Computed values

- TiNiCuAl (space group F-43m), (1 1 0) slab, 6.2 Å film: HSE06 computed band gap Eg 0.0 eV
- YScCu2 (space group P4/mmm), (1 1 0) slab, 9.4 Å film: HISS computed band gap Eg 0.0 eV
- B20 MnGe: HSE06 computed band gap Eg 0.0 eV [expt.: band gap = 0 eV (a metal, no gap)]
- Y4ScAu5 (space group P4/mmm), (1 1 0) slab, 7.4 Å film: HISS computed band gap Eg 0.0 eV
- K4HgP2 (space group R-3m): r²SCAN computed band gap Eg 1.3 eV
- Au4Sn (space group I4/m): HISS computed band gap Eg 0.0 eV
- Ba4SrCaN2Bi2 (space group Cmmm): HSE06 computed band gap Eg 0.2 eV
- AgHg2BSe4 (space group I-4): PBEsol computed band gap Eg 0.0 eV
- Fe5CoPd4 (space group Pmmm): HSE06 computed band gap Eg 0.0 eV
- K2NiO2 (space group I4/mmm), (1 1 0) slab, 8.3 Å film: LDA+U computed band gap Eg 1.8 eV
- NiSeS (space group P213): HISS computed band gap Eg 0.0 eV
- VGeSb (space group P4/nmm), (1 0 0) slab, 5.4 Å film: HSEsol computed band gap Eg 0.0 eV